Experimentally, Ca3Al2Si3O12 (Ia-3d) has a longitudinal speed of sound of 9.33 km/s (from the bulk and shear moduli), a transverse speed of sound of 5.43 km/s (grossular (garnet)) and a Debye temperature of 819 K (298 K, from elastic constants). Within r2SCAN+D4, Ca3Al2Si3O12 (Ia-3d) is found to have a vL of 9.41 km/s, a vT of 5.52 km/s and a θ_Debye of 837 K.

When CaO (Fm-3m) is measured, the longitudinal speed of sound is 8.094 km/s (300 K, isotropic average from elastic moduli), the transverse speed of sound is 4.932 km/s (rock salt, 298 K, Hill average of single-crystal constants, ultrasonic pulse) and the Debye temperature is 654 K (lime, from elastic constants). Within r2SCAN+rVV10, B1 CaO is found to have a vL of 8.25 km/s, a vT of 4.96 km/s and a θ_Debye of 684 K.

Cs2CuCl4 (Pnma) was studied in r2SCAN meta-GGA, where its vL equals 2.43 km/s, its vT equals 1.16 km/s and its θ_Debye equals 119 K.

In experiments on B6P (R-3m), the Debye temperature is 1160 K (boron carbide type, from elastic constants, sound velocities). Within DFT (PBEsol), B6P (R-3m) is found to have a vL of 13.2 km/s, a vT of 8.51 km/s and a θ_Debye of 1353 K.

Experiment gives Re (P63/mmc) a longitudinal speed of sound of 5.3 km/s, a transverse speed of sound of 2.89 km/s (polycrystal) and a Debye temperature of 430 K (low-temperature value). hcp Re was studied in r2SCAN meta-GGA, where its vL equals 5.48 km/s, its vT equals 2.94 km/s and its θ_Debye equals 398 K.

Experimentally, PtHg (tetragonal, P4/mmm) has a Debye temperature of 206 K (from recoil-free fraction, in two-phase PtHg/Hg2Pt sample, 199Hg Mössbauer spectroscopy). L10 PtHg was studied in DFT-LDA, where its vL equals 3.61 km/s, its vT equals 1.50 km/s and its θ_Debye equals 196 K.

Measurements on Pb (Fm-3m) find a longitudinal speed of sound of 2.14 km/s (298 K, isotropic average from elastic moduli), a transverse speed of sound of 700 m/s (293 K) and a Debye temperature of 86 K (fcc). face-centered cubic Pb was studied in AM05, where its vL equals 2.34 km/s, its vT equals 1.06 km/s and its θ_Debye equals 112 K.

Experimentally, V3Ir (Pm-3n) has a Debye temperature of 445 K (A15). Within vdW-DF-cx, A15 V3Ir (Pm-3n) is found to have a vL of 6.31 km/s, a vT of 3.46 km/s and a θ_Debye of 483 K.